HSE06+SOC run on monoclinic Cu2SiSe3 (#9) finished: 900 K intrinsic carrier concentration = 8.4e+15 per cm³
r²SCAN+rVV10 run on In4AsP3 (Amm2) finished: P a-axis RMS displacement at 298 K = 0.095 Å, √⟨u_b²⟩ of P at 298 K = 0.098 Å, √⟨u_c²⟩ of P at 298 K = 0.096 Å
r²SCAN run on monoclinic Na3Sc(BO3)2 (#14) finished: cell volume per atom = 11.0 A^3/atom; vs experimental value: volume 11.13 Å³/atom (153 K, diffraction)
HSE06+SOC run on orthorhombic Ba2SiS4 (#62), mobile holes (h⁺) finished: thermopower at 600 K for a doping level of 1e+18 cm⁻³ = 740 μV/K, thermopower at 600 K for a doping level of 1e+19 cm⁻³ = 542 μV/K, thermopower at 600 K for a doping level of 1e+20 cm⁻³ = 344 μV/K, thermopower at 600 K for a doping level of 1e+21 cm⁻³ = 148 μV/K
r²SCAN run on rhombohedral CaGa2O(BO3)2 (#155) finished: maximum electronic contribution to the Pockels coefficient = 1.07 pm/V
r²SCAN run on orthorhombic La2Ti2O7 (#36) finished: position of the strongest Raman peak = 225 1/cm, percent of the area under the Raman spectrum due to the strongest band = 11, differential Raman cross section per unit volume of the strongest line = 360 ×10⁻⁹ per cm per sr, total Raman efficiency S_tot = 3400 ×10⁻⁹ per cm per sr, mean optical dielectric constant = 5.15
r²SCAN run on orthorhombic RbLiO (#62) finished: highest phonon frequency ω_max = 696 1/cm, mean vibrational frequency = 280 1/cm, Debye temperature θ_D from the average phonon frequency = 537 K, width of the widest forbidden frequency range between phonon bands = 0 1/cm, zero-point vibrational energy = 52.1 meV atom⁻¹, specific heat c_v at 298 K = 0.570 kJ/(kg K)
r²SCAN+rVV10 run on BaIn2Te4 (Cccm) finished: percent expansion of the a axis for 1% volume expansion = 0.22, per cent change in b-axis length for a unit-cell volume change of 1 per cent = 0.38, linear strain along c (%) per 1% increase in volume = 0.40
r²SCAN+SOC run on orthorhombic Ta3O7F (#65), mobile holes (h⁺) finished: thermopower at 900 K for a doping level of 1e+18 cm⁻³ = 804 μV/K, thermopower at 900 K for a doping level of 1e+19 cm⁻³ = 606 μV/K, thermopower at 900 K for a doping level of 1e+20 cm⁻³ = 408 μV/K, thermopower at 900 K for a doping level of 1e+21 cm⁻³ = 213 μV/K
PBEsol+SOC run on tetragonal ZrAgSn2 (#129) finished: resistivity at 300 K with current parallel to a = 26 μΩ cm, c-axis resistivity at 300 K = 41 μΩ cm
r²SCAN+SOC run on tetragonal LaBiOS2 (#129), mobile holes (h⁺) (remark: The undoped crystal's own electrons and holes change the coefficient by 10 μV/K or more up to 10¹⁸ per cm³ at 600 K and up to 10¹⁹ at 900 K, and the second set's often at heavier doping and lower temperature too. Those values, of which some even have their sign reversed, hang on the gap, and on giving electrons and holes the same relaxation time. r2SCAN usually makes a gap too narrow. HSE06 gives these bands a gap of 0.68 eV) finished: thermopower at 600 K for a doping level of 1e+18 cm⁻³ = 175 μV/K, thermopower at 600 K for a doping level of 1e+19 cm⁻³ = 356 μV/K, thermopower at 600 K for a doping level of 1e+20 cm⁻³ = 172 μV/K, thermopower at 600 K for a doping level of 1e+21 cm⁻³ = 65 μV/K
r²SCAN+rVV10 and r²SCAN run on hexagonal NaSnN (#186) finished: largest thickness-shear coupling k² = 7.6 %, highest e_31,f under substrate clamping = 0.47 C/m2, maximum thin-film energy harvesting figure of merit = 1.9 GPa
r²SCAN+SOC run on monoclinic K3BaCu7S6 (#12) (remark: The undoped crystal's own electrons and holes change the coefficient by 10 μV/K or more up to 10¹⁸ per cm³ at 300 K, up to 10¹⁹ at 600 K and up to 10²⁰ at 900 K, and the second set's often at heavier doping and lower temperature too. Those values, of which some even have their sign reversed, hang on the gap, and on giving electrons and holes the same relaxation time. r2SCAN usually makes a gap too narrow. HSE06 gives these bands a gap of 1.12 eV) finished: Seebeck coefficient at zero doping and 300 K with 1/τ(E) ∝ DOS(E) = -341 μV/K, Seebeck coefficient at zero doping and 600 K with 1/τ(E) ∝ DOS(E) = -271 μV/K, Seebeck coefficient at zero doping and 900 K with 1/τ(E) ∝ DOS(E) = -221 μV/K
r²SCAN run on zircon-type CaCrO4, calculated at 300 K finished: 50% thermal conductivity accumulation frequency = 75 1/cm, 90% thermal conductivity accumulation frequency = 183 1/cm
r²SCAN run on hexagonal Y3CuSiSe7 (#173) (remark: signs depend on the cell's orientation) finished: r13^el = -0.14 pm/V, r33^el = -0.61 pm/V, r51^el = -0.14 pm/V, r41^el = 0.00 pm/V
r²SCAN+rVV10 run on monoclinic ScInS3 (#11) finished: highest phonon frequency ω_max = 416 1/cm, highest Γ-point LO phonon wavenumber = 416 1/cm, mean vibrational frequency = 206 1/cm, Debye temperature θ_D from the average phonon frequency = 395 K, width of the widest forbidden frequency range between phonon bands = 0 1/cm, zero-point vibrational energy = 38.3 meV atom⁻¹